Calculated properties

According to r2SCAN meta-GGA, Mo$_2$W$_2$ZrHf [Imm2, no. 44] (6 GPa) has a calculated E$_{gap}$ of 0.0 eV.
At the MACE-MPA-0+D3(BJ) (machine-learned potential) level, TiBaO$_2$S [Pmm2, no. 25] shows a frequency of the lowest Γ-point optical mode (negative values denote imaginary frequencies) of -70.01 cm-1.
At the PET-OMat-S (machine-learned potential) level, In$_2$SbAs [Ima2, no. 46] shows an E$_{form}$ of -0.2 eV per atom.
At the PET-OMAD-S (machine-learned potential) level, zinc-blende BeO shows a bulk elastic modulus of 209 GPa. When BeO (wurtzite, P63mc) is measured, the bulk modulus is 222.83 GPa (298 K, isothermal, Hill average from single-crystal constants, ultrasonic pulse).
According to DFT (PBEsol), Hg$_4$S$_2$SeTe [P1, no. 1] (Cm ordered phase, 54% dissimilar pairs) has a configurational energy relative to the ordered Cm structure containing 46% unlike pairs of -8.828 meV per atom.
According to HSE06+D3(BJ), cuprite Cu$_2$O (biaxial ε$_∥$ = -1.5%, (001) plane) has a calculated minimum direct energy gap of 2.024 eV. Measurements on unstrained Cu2O (Pn-3m) find a band gap of 2.1 eV (298 K).
According to PBE+U, Os$_{12}$Eu$_2$As$_7$ [P$\bar{6}$, no. 174] has a mean atomic volume of 16 A^3/atom.
At the WC level, rock-salt GaN shows a Hill shear modulus of 167.5 GPa, a VRH Young's modulus of 407.6 GPa, an elastic stiffness constant C$_{11}$ of 385.8 GPa, an elastic stiffness constant C$_{44}$ of 222.7 GPa and a ν (Hill average) of 0.217. In experiments on GaN (P63mc), the shear modulus is 123 GPa (isotropic average of measured elastic constants), the Young's modulus is 320 GPa and the Poisson's ratio is 0.23 (biaxial strain, survey of literature data, x-ray lattice strain).
At the PET-MAD-S 1.6 (machine-learned potential) level, Ge$_2$SiN$_4$ [Cc, no. 9] (biaxial ε$_∥$ = +1.5%, (100) plane) shows an E(ε) − E(0) of 6.559 meV per atom and an average in-plane normal stress (+ tensile, − compressive) of 6.544 GPa.
At the GFN1-xTB (tight binding) level, Ti$_3$ZrO$_8$ [Cmmm, no. 65] (biaxial ε$_∥$ = -1.6%, (010) plane) (remark: doubtful) shows an electron band mass of 1.52 m₀.
At the r2SCAN meta-GGA level, HfWO$_4$ [P2/c, no. 13] (remark: doubtful: the average over energy may be far from the value at the Fermi level itself, and can even change the other way) shows a density of states N(E) averaged over approximately E$_F$ ± 0.4 eV of 0.143 states/eV per atom.
According to optB86b-vdW, Na2TaO3 [C2/m] has an electron band mass of 2.02 m₀.
At the WC level, Ti$_7$HfSi$_8$ [Pm, no. 6] (+1% [010] uniaxial strain) shows a density of states N(E) averaged over approximately E$_F$ ± 0.4 eV of 0.402 states/eV per atom.
According to DFT (PBEsol), MgCdSn2P4 [I-4] has an electron band mass of 0.09 m₀.
According to DFT (PBEsol), rock-salt SnS [Fm$\bar{3}$m, no. 225] (remark: doubtful; without LO-TO splitting) has an ω$_{max}$(Γ) of 40 cm-1.
According to PBE0, Sn$_2$SeTe [Amm2, no. 38] (biaxial ε$_∥$ = +3%, (001) plane) has a calculated E$_{gap}$ of 1.2 eV.